Simulation summary

orthorhombic Li2CoBr4 (space group Cmmm); r2SCAN+U; volume per atom: 23 Å³ per atom
rhombohedral europium oxide fluoride (EuOF) (space group R-3m); r²SCAN; volume per atom: 14 Å³ per atom
tetragonal dipotassium tetrabromopalladate (K2PdBr4) (space group P4/mmm); optB86b-vdW; volume per atom: 33 Å³ per atom; vs expt.: volume = 33.79 Å³/atom (diffraction)
hexagonal Li2Mg (space group P6/mmm); PBE; volume per atom: 20 Å³ per atom
orthorhombic GeReF8 (space group Amm2); r2SCAN+rVV10; volume per atom: 12 Å³ per atom
monoclinic K2S3O10 (space group C2); r2SCAN+rVV10; volume per atom: 16 Å³ per atom
monoclinic Li4Fe3O7 (space group C2); r2SCAN+U; volume per atom: 11 Å³ per atom
hexagonal diplatinum silicide; PBE; volume per atom: 15 Å³ per atom; vs expt.: Pt2Si (I4/mmm): volume = 15.49 Å³/atom (diffraction)
monoclinic LiAgF4 (space group P2_1/c); r2SCAN+rVV10; volume per atom: 12 Å³ per atom
hexagonal EuMgAs2 (space group P6_3/mmc); r²SCAN; volume per atom: 24 Å³ per atom
triclinic Pd2GaBr7 (space group P-1); r2SCAN+rVV10; volume per atom: 30 Å³ per atom
RbMnCrF6 (space group P42/mmc); PBE; volume per atom: 15 Å³ per atom
monoclinic RbAgCuF5 (space group C2/c); r2SCAN+rVV10; volume per atom: 15 Å³ per atom
orthorhombic VW2ReB4 (space group Pmm2); r²SCAN; volume per atom: 10 Å³ per atom
monoclinic Ca2CdCl6 (space group C2/c); r2SCAN+rVV10; volume per atom: 25 Å³ per atom
tetragonal MnV2O4 (space group I4_1/a); r2SCAN+U; volume per atom: 11 Å³ per atom; vs expt.: MnV2O4 (Fd-3m): volume = 11.04 Å³/atom (diffraction)
tetragonal ThRuIrAs2 (space group P4/nmm); r²SCAN; volume per atom: 18 Å³ per atom
NiCoFe2Se8 (space group P21/c); r2SCAN+rVV10; volume per atom: 17 Å³ per atom
orthorhombic NdThOs3Si3 (space group Pmmn); r²SCAN; volume per atom: 19 Å³ per atom
P6S19 (space group P1); r2SCAN+D4; volume per atom: 27 Å³ per atom
ThNF (space group R-3m); optB86b-vdW; volume per atom: 16 Å³ per atom
AgTaCl7 (space group P21/m); r2SCAN+rVV10; volume per atom: 28 Å³ per atom
rhombohedral BaSn3S4 (space group R3m); r2SCAN+rVV10; volume per atom: 27 Å³ per atom
trigonal TiCoAs2 (space group P-3m1); r²SCAN; volume per atom: 16 Å³ per atom
cubic In2SiBr6 (space group Fm-3m); optB86b-vdW; volume per atom: 28 Å³ per atom
monoclinic Mn2Sc7S10 (space group C2/m); r2SCAN+rVV10; volume per atom: 18 Å³ per atom
monoclinic copper dibromide (CuBr2) (space group C2/m); r2SCAN+D4; volume per atom: 26 Å³ per atom; vs expt.: volume = 25.58 Å³/atom (293 K, diffraction)
hexagonal Sc3FeAl3Si2 (space group P-62m); PBE; volume per atom: 17 Å³ per atom
rhombohedral SrAg4Sb2 (space group R-3m); r2SCAN+rVV10; volume per atom: 23 Å³ per atom; vs expt.: volume = 23.19 Å³/atom (295 K, diffraction)
orthorhombic Li11Mn2Cl15 (space group Immm); r2SCAN+U+rVV10; volume per atom: 18 Å³ per atom
orthorhombic germanous chloride (GeCl2) (space group Fdd2); rev-vdW-DF2; volume per atom: 27 Å³ per atom
tetragonal CsCuO2 (space group I4_1/amd); PBE; volume per atom: 23 Å³ per atom; vs expt.: CsCuO2 (Cmcm): volume = 21.59 Å³/atom (diffraction)